Simulation summary

2H beta-gallium selenide, atomically thin sheet, 1 layer by LDA → ionization potential 6.06 eV; vs lab value: GaSe (P-6m2): ionisation energy = 5.4 eV (ultraviolet photoemission in ultrahigh vacuum)
niobium phosphide (I41md, no. 109), (110)-oriented surface, 8.2 Å film by PBE → electron affinity χ 3.67 eV
Ge3 N8 Si3 (Pm, no. 6), In-for-Si substitution (In_Si) (site 2 of 3), 1 in 6 by PBEsol → unit-cell parameter a 7.937 angstrom, cell length b 3.048 angstrom, unit-cell parameter c 8.058 angstrom, average distance from the impurity site to the 4 nearest atoms 2.014 angstrom, change in cell volume per atom 4.878 %
Al3 Ga2 P5 (Cm, no. 8), (010)-oriented surface, 5.8 Å film by r2SCAN → electron affinity χ 5.03 eV
Ge1 O4 Si1 (Cmmm, no. 65), (010)-oriented surface, 6.1 Å film by PBEsol → ionization potential 8.00 eV
Ga1 Ti2 (P63/mmc, no. 194) by PET-OMat-S (machine-learned potential) → ΔHf -0.41 eV atom⁻¹; vs lab value: formation enthalpy = -117 kJ/mol, or -0.4042 eV/atom (powder, 298 K, direct synthesis calorimetry)
Cu6ZnBi (P-6m2) by PBEsol → electronic DOS in a window of about ±0.4 eV centered on the Fermi energy 0.301 states/eV per atom
Ag1 Co2 (I4/mmm, no. 139), (110)-oriented surface, 5.7 Å film by PBEsol → magnetization M 1.19 Bohr magnetons per atom
C54 titanium digermanide, (001)-oriented surface, 8.8 Å film by PBE → work function 3.86 eV
Al2 Se1 Te1 (R3m, no. 160), neutral Se-on-Te antisite defect (Se_Te), 52-atom cell by r²SCAN+D4 → theoretical max. energy gap near EF 1.309 eV, theoretical ε(lowest unoccupied) − ε(highest occupied) 1.309 eV
As2 Ga1 In2 N1 (Imm2, no. 44), (100)-oriented surface, 7.8 Å film by PBE → E_surf 0.26 J m-2
Li1 O4 Ti2 (Imm2, no. 44), (010)-oriented surface, 4.0 Å film by PBEsol → E_surf 0.66 J m-2
magnesium silicon nitride (P3m1, no. 156) by r²SCAN+D3(BJ)-ATM → GH 91.58 GPa, VRH Young's modulus 232.5 GPa, c11 323.9 GPa, c12 114.3 GPa, c13 72.37 GPa, c33 345.3 GPa; vs lab value: MgSiN2 (Pna21): shear modulus = 113 GPa (powder), Young's modulus = 281 GPa (ceramic)
Hf1 O8 Ti2 V1 (Pm, no. 6), neutral O monovacancy (v_O) (site 4 of 8), 24-atom cell by r2SCAN → average outward displacement of the defect's nearest neighbors 0.244 angstrom, greatest distance moved by any host atom 0.302 angstrom
2H-CuScO2 (P63/mmc), (11-20) surface, 4.8 Å film by rigid-ion Morse (force field) → E_surf 1.21 J m-2
Al5 Cu3 Ir1 (Imm2, no. 44), (010)-oriented surface, 19.5 Å film by PBE (remark: doubtful: it includes the strain energy of another functional's geometry) → E_surf 1.14 J m-2